According to CHGNet 0.3.0 (machine-learned potential), tetragonal barium peroxide has a cell volume per atom of 17.4 Å³ per atom. Experimentally, it has a volume of 16.33 Å³/atom (diffraction).

At the DFT (PBEsol) level, InGa₂N₃ in Imm2 shows a cell volume per atom of 12.6 Å³ per atom.

According to r2SCAN meta-GGA, Hf₂TiRu₃Fe₃Ge₃ in Imm2 has a cell volume per atom of 13.7 Å³ per atom.

At the HSE06 hybrid DFT level, NiPdZn₂As₂ in P4̄m2 (-0.75% uniaxial strain along [100]) shows a cell volume per atom of 16.1 Å³ per atom.

According to DFT (PBEsol), Sc₂TaNbO₈ in P1̄ has a cell volume per atom of 11.8 Å³ per atom.

At the PET-OMat-S (machine-learned potential) level, In₄AlPAs₄ in R3m (-2% uniaxial strain along [11-20]) shows a cell volume per atom of 27.4 Å³ per atom.

According to MACE-MPA-0 (machine-learned potential), Mg₃Zn₄S₅Se₂ in R3m has a cell volume per atom of 22.6 Å³ per atom.

According to PET-MAD-S 1.6 (machine-learned potential), GaAlAs₂ in R3̄m has a cell volume per atom of 18.6 Å³ per atom.